DFT results

| formula | symmetry | system | method | remark | result | observed |
|---|---|---|---|---|---|---|
| potassium magnesium arsenide (KMgAs) | P4/nmm, No. 129 | - | r2SCAN | - | formation energy of the most stable exchange antisite pair 3.53 eV | - |
| barium palladium arsenide (Ba2Pd5As3) | Ibam, No. 72 | (010)-oriented surface, slab: large | RPBE | - | ΔE_O (RPBE) 0.85 eV; adsorption energy of CO calculated with the RPBE functional -1.12 eV; energy of adsorption of O minus that of CO using the Hammer–Hansen–Nørskov revised PBE (RPBE) functional 1.964 eV | - |
| Zn2TeSe | R3m | - | DD-r2SCANH with spin-orbit coupling | - | calculated bandgap energy 1.5 eV | ZnSe0.5Te0.5 (alloy, F-43m): band gap = 2.3 eV |
| barium lanthanum scandium oxide (BaLa17Sc6O36) | P1, No. 1 | - | r2SCAN | - | incompressibility 125 GPa | - |
| titanium iridium germanide (TiIrGe) | Ima2, No. 46 | - | r2SCAN | - | mean E_vac for a set of vacancies 0.15 eV | - |
| Co2Ir | Cmcm | - | r2SCAN | - | ρ_calc 14.17 g/cc; E_coh per atom 5.46 eV atom⁻¹; density of states at the Fermi level 0.86 per eV per atom | - |
| Ca8Mn8O32Si7Ti | Cm, No. 8 | - | HSE06 | - | mean atomic volume 13 Å³ per atom | - |
| Dy4S4Te3 | C2/m, No. 12 | - | HSE06 | 4f levels left out | calculated E_g^dir 2.12 eV; calculated E_g^SOC 2.04 eV | - |
| GeTe2 | I-42d, No. 122 | - | the RPA on formation and cohesion (on r2SCAN's orbitals) | - | RPA energy of formation ΔE_f -0.02 eV atom⁻¹; cohesive energy in the random-phase approximation 2.79 eV atom⁻¹ | - |
| orthorhombic CaGeO3 perovskite | - | Br at an interstitial site (Br_i) | the study of a defect (r2SCAN, against HSE06's band edges) | - | mid-gap defect formation energy in the most favourable chemical-potential limit 8.98 eV; energy to form the interstitial from its elemental reservoir at a mid-gap Fermi level 7.90 eV | - |
| As8MgO32Sr3Zr4 | Cm, No. 8 | NM calculation | r2SCANh | - | ρ_calc 4.21 g/cc | - |
| ordered ZnTe0.875Se0.125 | P-42m, No. 111 | - | r2SCAN+rVV10 | - | incompressibility 54 GPa | - |
| Ge15PdSe8Te8 (1-11) surface | P1, No. 1 | - | r2SCAN | - | surface energy per unit area 0.3 J/m2 | - |
| scandium cobalt boride (ScCoB2) | Pnma, No. 62 | - | r2SCAN | - | formation enthalpy -0.7 eV atom⁻¹ | - |
| HfPtAl intermetallic | P-62c, No. 190 | - | a learned potential, on slabs that it relaxed and DFT didn't | - | ⟨γ⟩_Wulff (MLIP-relaxed slabs, not DFT-relaxed) 2.28 J/m2; percentage area of the dominant form in the equilibrium habit, from slabs optimised with a machine-learned interatomic potential and not DFT 44 %; Wulff shape flatness (MLIP-relaxed slabs, no DFT relaxation) 1.088; Wulff shape elongation (MLIP-relaxed slabs, no DFT relaxation) 1; Wulff shape sphericity (MLIP-relaxed slabs, no DFT relaxation) 0.97 | - |
| Nd2S2Te | P-3m1, No. 164 | - | r2SCAN+rVV10 | - | mean atomic volume 29 Å³ per atom | volume = 28.33 Å³/atom (diffraction) |